Benchmark for C5H12N2S (C2/c)

Volume: calculated: r2SCAN+rVV10 8.5 Å³/atom | measured: 8.94 Å³/atom (100 K, diffraction)